Calculated properties

formula & symmetry & case & functional & remark & result & observed \\
\hline
PbHfH6 & R-3m & - & PET-OMat-S (machine-learned potential) & - & lowest optical phonon at the zone centre (negative if imaginary) -37.83 cm⁻¹ & - \\
SnGeN2 & Ima2 & -2.25% biaxial strain in the (001) plane & r2SCAN & - & mean electron effective mass 0.26 m_e & - \\
InGa3N4 & P3m1 & -2% uniaxial strain along [0001] & HSE06@PBE & - & calculated smallest direct gap 2.003 eV & InGa3N4 (alloy, P63mc): band gap 2.55 eV (film, 105 nm, 295 K, optical transmission) \\
Cu3Zn2Al5 & Cm & - & PBEsol & - & shortest distance from Zn to its first shell of neighbours 2.480 Å; longest distance from Zn to its first shell of neighbours 2.776 Å & - \\
BaAl$_{2}$SnO$_{6}$ & R3 & at the lattice parameters of PbAl$_{2}$SnO$_{6}$ & PBE & - & mean distance to the nearest neighbour 1.990 Å; mean distance from the Ba site to its 6 nearest neighbours 2.631 Å & - \\
HfNbO4 & I-4m2 & - & r2SCAN & - & density of states within about 0.2 eV of the Fermi level 0.708 states/eV per atom & - \\
NbW7 & Im-3m & on the lattice of NbAg7 & PBE & - & mean distance to the nearest neighbour 2.859 Å; mean distance from the W site to its 8 nearest neighbours 2.859 Å & - \\
bismuth & P4/nmm & - & CHGNet 0.3.0 (machine-learned potential) & doubtful & volume 35.3 Å³/atom & Bi (R-3m): volume 35.38 Å³/atom (diffraction) \\
Ti$_{4}$VCN$_{4}$ & Immm & - & r2SCAN & - & lattice constant a 2.990 Å; lattice constant b 4.215 Å; lattice constant c 14.99 Å; density 5.456 g/cm³; mean distance to the nearest neighbour 2.104 Å; shortest distance from Ti to its first shell of neighbours 2.094 Å & - \\
IrCoNiSi6 & Imm2 & - & PET-OMat-S (machine-learned potential) & - & bulk modulus 169 GPa & - \\
SeMoO$_{6}$ & - & free-standing 2D crystal, at the lattice parameters of WMoO$_{6}$ & PBEsol & - & density of states within about 0.2 eV of the Fermi level 0.270 states/eV per atom & - \\
3R-molybdenum disulfide & R3m & - & rVV10 & - & calculated smallest direct gap 1.607 eV & - \\
CrFeN$_{2}$ & P$\bar{4}$m2 & - & PET-OMat-S (machine-learned potential) & - & volume 9.9 Å³/atom & - \\
Pb$_{2}$HfZrO$_{6}$ & P4/mmm & pressurized to 4 GPa & LDA & - & lattice constant a 4.068 Å; lattice constant c 8.138 Å; density 9.619 g/cm³; mean distance to the nearest neighbour 2.197 Å; shortest distance from Zr to its first shell of neighbours 2.034 Å; longest distance from Zr to its first shell of neighbours 2.048 Å & - \\
SiGe & P$\bar{3}$m1 & -3% [0001] uniaxial strain & WC & doubtful: the gap is so narrow that the bands may be inverted & hole mass (harmonic mean over directions) 0.266 m_e & - \\
Mg$_{3}$SeTe$_{2}$ & P3m1 & +1% (0001) biaxial strain, out-of-plane dimension fixed & PBEsol & - & energy relative to the unstrained cell 1.639 meV/atom; mean in-plane stress, positive in tension 0.864 GPa & - \\